First-principles data

TaNiGa (P-62m); HSE03; theoretical energy gap 0.00 eV
SrCoRuGe2 (I-4m2); HSE; lowest zone-center optical phonon frequency (negative if imaginary) 127.2 cm-1
Mg$_3$Pd$_6$Ag$_2$Au (C2/m); EAM (force field) (remark: doubtful: it relaxed to a cell whose proportions differ from the given one's by over 8%; without LO-TO splitting); maximum zone-center phonon frequency (no LO-TO splitting) 336 cm-1
NiCu$_2$ (I4/mmm); optPBE-vdW (remark: without LO-TO splitting); maximum zone-center phonon frequency (no LO-TO splitting) 237 cm-1
ordered PtSe$_{1.2}$Te$_{0.8}$ (P3m1), at p = 1 GPa; r2SCAN+D3(BJ); mean atomic volume 21.6 Å³ per atom
Sc$_3$HfZr$_2$Ni$_6$ (C2/m); SCAN+rVV10 (remark: doubtful: it includes the strain energy of another functional's geometry); ΔE$_f$ -0.47 eV per atom
GeF3 (Fm-3m); DD-RSH-CAM; theoretical minimum direct band gap 8.391 eV
Mg$_2$CdZnO$_4$ (R3m), under uniaxial strain of +2% in the [0001] direction; r²SCAN; strain energy per atom 3.445 meV per atom; uniaxial stress (tension positive) 5.531 GPa
Sr$_2$Lu$_2$Cu$_2$Se$_3$S$_3$ (Cm), under uniaxial strain of -1.5% in the [010] direction; r²SCAN; a-axis length 13.35 Å; b 3.902 Å; c-axis lattice parameter 10.26 Å; calculated density 6.127 g cm⁻³; mean distance to the closest neighbouring atom 2.527 Å; shortest Lu–neighbor distance in the first coordination shell 2.671 Å
Nb$_8$Tl (Fmmm); HSE; mean atomic volume 18.3 Å³ per atom
Li2CN2 (R-3m); MACE-MPA-0 (machine-learned potential); ΔE$_f$ -0.74 eV per atom
Pb2SeTe (R-3m); GGA-PBEsol; lowest zone-center optical phonon frequency (negative if imaginary) 36.95 cm-1
V$_5$Ni (Cmmm), in the unit cell of V$_5$Pt; HSE (remark: without LO-TO splitting); maximum zone-center phonon frequency (no LO-TO splitting) 284 cm-1
ordered AlW$_{0.5}$Mo$_{0.5}$ (Fm-3m); r²SCAN; theoretical energy gap 0.00 eV
Ba3In2O6 (I4/mmm), +3% shear strain between [110] and [001]; PET-MAD-S 1.6 (machine-learned potential); strain energy per atom 2.111 meV per atom; σ$_{shear}$ 1.297 GPa
NaLiSe (P4$_2$/mmc); GGA-PBEsol; elastic-constant Debye temperature T$_D$ 264.6 K
BaSr$_2$O$_3$ (Cmcm); DD-r2SCANH; theoretical energy gap 5.24 eV
CuSnAsTe (R3m); r²SCAN; electronic DOS in a window of about ±0.2 eV centered on the Fermi energy 0.192 states/eV per atom; average Fermi velocity 4.320 10⁵ m/s
PbSnS3 (C2/m), on the lattice of BaSnS3; rMGGAC; theoretical minimum direct band gap 1.178 eV; vs lab value: unstrained PbSnS3 (orthorhombic, Pnma): band gap 1.05 eV
gadolinium vanadate (P4/nbm), under uniaxial strain of -2% in the [110] direction; MACE-MPA-0+D3(BJ) (machine-learned potential); mean atomic volume 12.1 Å³ per atom; vs lab value: unstrained GdVO4 (I41/amd): volume 13.86 Å³/atom (293 K, diffraction)
Sc$_2$RuIn (P4/mmm), at p = 1 GPa; HSE; electronic DOS in a window of about ±0.2 eV centered on the Fermi energy 0.247 states/eV per atom; average Fermi velocity 7.346 10⁵ m/s
Ga$_4$BSb$_5$ (I-4); AM05; theoretical minimum direct band gap 0.516 eV
ordered RhIn$_{0.2}$Al$_{0.8}$ (P4/mmm); GGA-PBEsol; electrical resistivity at 300 K 6.4 μΩ·cm
tin dioxide (Cc); LDA; theoretical minimum direct band gap 2.368 eV; vs lab value: SnO2 (P42/mnm): band gap 3.6 eV (n-type)